At the MACE-MPA-0 (machine-learned potential) level, half-Heusler ZrPdSn (-1.5% biaxial strain in the (111) plane) (remark: without LO-TO splitting) shows a highest Γ-point phonon frequency of 186 cm^-1.
According to PBEsol, RuCo in R-3m (on the lattice of RuIr) has a Drude ħω_p (c-axis component) of 5.013 eV, an orientationally averaged ρλ figure of merit of 5.657 10⁻¹⁶ Ω m², a resistivity–mean free path product in the basal plane of 4.757 10⁻¹⁶ Ω m² and a c-axis resistivity–mean free path product of 9.097 10⁻¹⁶ Ω m².
According to PET-MAD-S 1.6 (machine-learned potential), monoclinic Sn$_3$SeTe$_2$ in #12 (+1.6% uniaxial strain along [010]) has an E$_{strain}$ of 1.001 meV per atom and a σ (uniaxial, tension positive) of 0.641 GPa.
At the r2SCAN level, orthorhombic GeTi$_2$O$_6$ in #21 (remark: doubtful: it includes the strain energy of another functional's geometry) shows a formation enthalpy of -2.73 eV atom⁻¹.
At the PET-MAD-S 1.6 (machine-learned potential) level, ZnSnN2 in Ima2 shows a volume per atom of 16.9 Å^3/atom.
According to PBE, monoclinic Cu$_2$ScAlO$_4$ in #12 (+1% uniaxial strain along [010]) (remark: doubtful) has a hole effective mass m$_h$* harmonically averaged over directions of 5.896 m_e.
According to PBE, monoclinic TiNb$_2$N$_3$ in #15 has a volumetric mass density of 7.328 g/cm³, an average nearest-neighbor distance of 2.149 Å, a length of lattice vector a of 5.389 Å, a lattice parameter b of 9.208 Å, a unit-cell parameter c of 5.323 Å and a β angle of the conventional unit cell of 108.9 deg.
According to optB88-vdW, half-Heusler HfNiSn in F-43m (-4.5% uniaxial strain along [111]) has an E$_{strain}$ of 22.18 meV per atom and a σ (uniaxial, tension positive) of -8.358 GPa.
According to r2SCAN, monoclinic Rb$_2$PbGeO$_4$ in #5 (remark: doubtful) has a conduction-band effective mass of 1.67 m_e.
According to PBEsol, rhombohedral thallium bismuth sulfide (TlBiS$_2$) in #166 (-3.6% uniaxial strain along [11-20], other dimensions held) has a softest optical mode frequency at q = 0 (negative if unstable) of 43.23 cm^-1.
At the PBEsol level, a two-dimensional crystal of AlNbAs$_2$Br$_2$ (remark: doubtful) shows an ionisation energy of 5.41 eV.
At the HSE06 level, cubic perovskite potassium nickel trifluoride in #221 (-3% biaxial strain in the (001) plane) shows a magnetization M of 0.00 μB/atom.
According to PBE, GeSi3O8 in P2/m has a calculated smallest direct gap of 3.660 eV.
According to LDA, rhombohedral Hf$_3$Zr$_2$N$_5$ in #166 (-3% uniaxial strain along [010]) has a volume per atom of 11.2 Å^3/atom.
At the MACE-MPA-0 (machine-learned potential) level, rhombohedral Bi$_2$AlFeO$_6$ in #146 (+3% uniaxial strain along [0001]) (remark: not the ground state) shows a volume per atom of 12.7 Å^3/atom.
At the r2SCAN level, trigonal WMoPt$_3$Al$_7$ in #149 shows a volume per atom of 15.0 Å^3/atom.
According to MS2, cubic Sn$_3$SiC$_4$ in #215 (-0.5% biaxial strain in the (001) plane) has a conduction-band effective mass of 0.44 m_e.
At the r2SCAN level, hexagonal yttrium orthoaluminate in #194 (-0.8% uniaxial strain along [1-100]) shows a strain averaged over the two transverse directions of 0.257 %.
At the TPSS level, hexagonal Ru$_5$Co in #187 (on the lattice of Ru5Ir) shows a magnetization M of 0.22 μB/atom.
At the PBEsol level, PbHfS3 in Pnma (-1% uniaxial strain along [010]) shows a volume per atom of 22.6 Å^3/atom. As measured, unstrained PbHfS3 (Pnma) has a volume of 23.40 Å³/atom (diffraction).
According to PET-OMAD-S+D3(BJ) (machine-learned potential), rhombohedral BiAlO$_3$ in #161 has a volume per atom of 10.7 Å^3/atom.
According to PBE, monoclinic CaCd$_2$ZnO$_4$ in #6 (+3.6% shear strain between [010] and [001]) has an E$_{strain}$ of 1.322 meV per atom and a shear stress of 0.733 GPa.
At the PBE+U level, orthorhombic Li$_4$V$_3$Zn$_3$O$_{12}$ in #22 shows a length of lattice vector a of 5.496 Å, a lattice parameter b of 10.11 Å and a unit-cell parameter c of 16.55 Å.
At the vdW-DF-cx level, monoclinic Na$_4$RuIrO$_6$ in #5 (at 4 GPa) shows a largest local magnetic moment (spin contribution) of 1.432 Bohr magnetons.